Al₄PAs₂Sb [R3m]; DFT (PBEsol); polycrystalline transverse sound velocity: 3.214 km s⁻¹; Debye temperature ΘD from the average sound velocity: 370.5 K
InN [F-43m]; PET-OMAD-S (machine-learned potential); polycrystalline transverse sound velocity: 2.740 km s⁻¹; Debye temperature ΘD from the average sound velocity: 366.3 K [experimental value: InN (P63mc): Debye temperature 660 K (calorimetric, fit over narrow temperature range, heat capacity Debye fit)]
TaWMo₂ [P2/m]; DFT (PBE); polycrystalline transverse sound velocity: 2.825 km s⁻¹; Debye temperature ΘD from the average sound velocity: 370.0 K
ordered AlAs₀.₅Sb₀.₅ [P-4m2]; DFT (PBE); polycrystalline transverse sound velocity: 2.936 km s⁻¹; Debye temperature ΘD from the average sound velocity: 324.9 K
Li₃Ag₅O₄ [C2/m]; r2SCAN meta-GGA; polycrystalline transverse sound velocity: 1.360 km s⁻¹; Debye temperature ΘD from the average sound velocity: 187.1 K
ScN [P6₃/mmc]; r2SCAN+rVV10; polycrystalline transverse sound velocity: 5.701 km s⁻¹; Debye temperature ΘD from the average sound velocity: 826.8 K [experimental value: ScN (Fm-3m): Debye temperature 721 K]
NaBiSe₂ [Fd-3m]; PET-OMat-S (machine-learned potential); polycrystalline transverse sound velocity: 1.895 km s⁻¹; Debye temperature ΘD from the average sound velocity: 207.6 K
TiAl₂ [I4/mmm]; DFT (PBE); polycrystalline transverse sound velocity: 3.117 km s⁻¹; Debye temperature ΘD from the average sound velocity: 411.7 K
C40 TaSi2 [P6222]; DFT (PBEsol); polycrystalline transverse sound velocity: 4.070 km s⁻¹; Debye temperature ΘD from the average sound velocity: 550.9 K [experimental value: Debye temperature 552 K (from elastic constants by resonant ultrasound spectroscopy)]
ordered Al₀.₅In₀.₅ [R-3m]; DFT (PBE); polycrystalline transverse sound velocity: 1.004 km s⁻¹; Debye temperature ΘD from the average sound velocity: 121.0 K
In₃Pb [Cmmm]; WC; polycrystalline transverse sound velocity: 0.684 km s⁻¹; Debye temperature ΘD from the average sound velocity: 77.11 K
Ga₄Al₂P₃Sb₃ [Pmm2]; MACE-MPA-0+D3(BJ) (machine-learned potential); polycrystalline transverse sound velocity: 2.731 km s⁻¹; Debye temperature ΘD from the average sound velocity: 314.5 K
ordered InP₀.₅As₀.₅ [P-4m2]; GFN1-xTB (tight binding); polycrystalline transverse sound velocity: 1.836 km s⁻¹; Debye temperature ΘD from the average sound velocity: 204.8 K
HfS₂ [Pa-3]; DFT-LDA; polycrystalline transverse sound velocity: 2.441 km s⁻¹; Debye temperature ΘD from the average sound velocity: 303.4 K
PdSi [Pmmn]; r2SCAN meta-GGA; polycrystalline transverse sound velocity: 2.749 km s⁻¹; Debye temperature ΘD from the average sound velocity: 379.2 K
ordered Sn₀.₂Si₀.₈C [P3m1]; GFN1-xTB (tight binding); polycrystalline transverse sound velocity: 5.418 km s⁻¹; Debye temperature ΘD from the average sound velocity: 789.7 K
In2NAs [P-4m2]; DFT (PBEsol); polycrystalline transverse sound velocity: 2.045 km s⁻¹; Debye temperature ΘD from the average sound velocity: 247.8 K
HfZrSiGe [Pmma]; DFT (PBE); polycrystalline transverse sound velocity: 2.136 km s⁻¹; Debye temperature ΘD from the average sound velocity: 269.6 K
B1 BeSe; r2SCAN meta-GGA; polycrystalline transverse sound velocity: 3.753 km s⁻¹; Debye temperature ΘD from the average sound velocity: 501.7 K
ScBa₂TaO₆ [P4/mmm], P4/mmm ordering, 67% unlike pairs; SevenNet-0 (machine-learned potential); polycrystalline transverse sound velocity: 3.535 km s⁻¹; Debye temperature ΘD from the average sound velocity: 479.9 K
HfVMo₂ [P2/m]; DFT (PBEsol); polycrystalline transverse sound velocity: 2.275 km s⁻¹; Debye temperature ΘD from the average sound velocity: 303.8 K
GeMgO₂ [P2₁/m]; PBE+D3(BJ); polycrystalline transverse sound velocity: 2.620 km s⁻¹; Debye temperature ΘD from the average sound velocity: 364.4 K
Al [Fm-3m]; r2SCAN meta-GGA; polycrystalline transverse sound velocity: 4.001 km s⁻¹; Debye temperature ΘD from the average sound velocity: 528.2 K [experimental value: transverse speed of sound 3143 m/s (direct shear wave propagation), Debye temperature 395 K (approximate value)]
rutile-type CoF₂; DFT (PBEsol); polycrystalline transverse sound velocity: 2.654 km s⁻¹; Debye temperature ΘD from the average sound velocity: 396.2 K [experimental value: transverse speed of sound 2.922 km/s (rutile, 298 K, isotropic Hill average from single-crystal elastic constants, resonance), Debye temperature 428.1 K (rutile, 298 K, from elastic constants, from Hill average sound velocities at room temperature, resonance)]